Sr5Sn3 (I4/mcm): calculated and measured properties

Volume: calculated: DFT (r2SCAN) 38.07 Å³/atom; DFT-PBEsol 36.45 Å³/atom; r2SCAN+rVV10 37.43 Å³/atom; DFT-PBE 38.29 Å³/atom | experiment: 36.60 Å³/atom (diffraction)